Co4P4Se3S (R3, rhombohedral) (+1% equibiaxial strain in (11-20)) was studied in GGA-PBEsol, where its E_strain equals 2.896 meV atom⁻¹ and its mean in-plane stress σ∥ (positive = tensile) equals 3.508 GPa.
ScNiGa (P-62m) (+3% uniaxial strain along [1-100]) was studied in r²SCAN, where its average lateral strain equals -1.040 %.
Within GGA-PBEsol, GdPd2P2 (I4/mmm) is found to have a magnetization M of 1.38 μB/atom.
Within HSE, MgHgS2 (P2_1/m, monoclinic) is found to have an average electron effective mass of 0.24 m_e.
Within WC, AgCu4NiSn2 (Pm) is found to have an E_form of 0.03 eV per atom.
An isolated sheet of Sn2GeSe6 (-1% in-plane biaxial strain) was studied in PET-MAD-S 1.6 (machine-learned potential), where its E_strain equals 2.358 meV atom⁻¹ and its mean normal membrane stress (tension positive) equals -0.943 N/m.
Within DD-r2SCANH, Ca2ScO3F (P4/nmm, tetragonal) (at the lattice parameters of Sr2ScO3F) is found to have a computed lowest direct band-gap energy E_dir of 6.115 eV.
Within HSE, Sr4TeSe3 (P4/mmm) is found to have a computed E_gap of 2.75 eV.
ScGeTe4 (Cmc21) was studied in r2SCAN+rVV10, where its E_form equals -0.57 eV per atom.
WTiSe4 (Cmmm, orthorhombic) was studied in DFT-LDA, where its V/N equals 21.4 Å³ per atom.
Within r²SCAN, NiCu8In5 (Amm2, orthorhombic) is found to have a density of states within about 0.4 eV of the Fermi energy of 0.276 states/eV per atom.
KNaZnCdSbAs (P3m1, trigonal) was studied in PET-OMAD-S (machine-learned potential), where its lowest q = 0 optical phonon frequency ν_opt (minus sign if imaginary) equals 45.60 1/cm.
YCuS2 (P3m1) was studied in GGA-PBEsol, where its bulk elastic modulus equals 86 GPa.
SrPbCuO2F2 (Cmcm, orthorhombic) was studied in r²SCAN, where its bulk elastic modulus equals 102 GPa.
Within HSE, Mg2Hg2SSe3 (R3m, rhombohedral) is found to have a cell parameter a of 4.245 Å, a unit-cell edge length c of 41.44 Å, a density of 5.535 g/cc, a mean nearest-neighbour distance of 2.567 Å, a minimum distance from Se to its nearest neighbors of 2.578 Å and a d_max from Se to its first coordination shell of 2.670 Å.
Within B3PW91, orthorhombic bismuth(III) sulfide (pressure: 6 GPa) is found to have a computed E_gap of 2.09 eV. Experiment gives Bi2S3 (Pnma) at ambient pressure a band gap of 1.3 eV (direct).
Within TM, Fe3GeO4 (I-42m, tetragonal) (at the lattice parameters of Cu3GeO4) is found to have a density of states within about 0.2 eV of the Fermi energy of 0.623 states/eV per atom, a spin polarisation of the electronic states near the Fermi level of -90.80 % and a largest on-site spin moment of 3.318 Bohr magnetons.
orthorhombic tungsten(VI) oxide (Pbcn, orthorhombic) (pressure: 12 GPa) was studied in MACE-MPA-0 (machine-learned potential), where its V/N equals 12.3 Å³ per atom. As measured, WO3 (P21/c) at ambient pressure has a volume of 13.22 Å³/atom (diffraction).
Within r2SCAN+rVV10, Ti4Te3SeH4I4 (R3m, rhombohedral) (at the lattice parameters of Hf4Te3SeH4I4) is found to have a mean nearest-neighbour distance of 2.479 Å and an average nearest-neighbor distance at the 3-coordinate Ti site of 2.149 Å.
Within HSE, Tl5Br4I (C2/m, monoclinic) (+1.5% equibiaxial strain in (001)) is found to have a computed lowest direct band-gap energy E_dir of 2.884 eV.
BeZnGe2N4 (Aem2) was studied in LAK (remark: doubtful: it includes the strain energy of another functional's geometry), where its relative energy vs. I-4 ordering equals 52.32 meV atom⁻¹.
Li2MnCl4 (I-42m, tetragonal) (+2.4% equibiaxial strain in (001)) was studied in WC, where its largest on-site spin moment equals 4.254 Bohr magnetons.
Within MACE-MPA-0 (machine-learned potential), Cr4CoNiB4 (Pmmm, orthorhombic) (+1% equibiaxial strain in (100)) is found to have an E_strain of 2.500 meV atom⁻¹ and a mean in-plane stress σ∥ (positive = tensile) of 4.495 GPa.
Within vdW-DF3-opt2, WSn2S5Se (P3m1) is found to have a computed E_gap of 0.00 eV.
Within r²SCAN, Li2GeTe3 (P1, triclinic) is found to have a bulk elastic modulus of 17 GPa.
VCu (P4/mmm, tetragonal) was studied in HSE, where its density of states within about 0.2 eV of the Fermi energy equals 0.728 states/eV per atom and its avg. Fermi velocity vF equals 5.020 10⁵ m/s.
Within GGA-PBEsol, BaSrNb4O12 (SBN50) (P2/m, monoclinic) (+2.4% equibiaxial strain in (100)) is found to have an E_strain of 8.245 meV atom⁻¹ and a mean in-plane stress σ∥ (positive = tensile) of 4.208 GPa.
FeRu2 (P2_1/m, monoclinic) was studied in BEEF-vdW, where its magnetization M equals 0.00 μB/atom.
Fe2PtCo3Ir2 (Pmmm, orthorhombic) was studied in DFT-LDA, where its density of states within about 0.2 eV of the Fermi energy equals 1.419 states/eV per atom, its spin polarisation of the electronic states near the Fermi level equals 9.16 % and its largest on-site spin moment equals 2.218 Bohr magnetons.
Rb2Sc2Bi2Se (I4/mmm) was studied in r²SCAN, where its cell parameter a equals 5.121 Å, its unit-cell edge length c equals 18.75 Å, its density equals 5.118 g/cc and its mean nearest-neighbour distance equals 2.989 Å.
Within GGA-PBEsol, AsAlNSb (P3m1) (remark: doubtful) is found to have an avg. Fermi velocity vF of 6.337 10⁵ m/s.
In5BAs6 (Pm, monoclinic) (-1% equibiaxial strain in (001)) was studied in GGA-PBEsol, where its E_strain equals 2.238 meV atom⁻¹ and its mean in-plane stress σ∥ (positive = tensile) equals -1.248 GPa.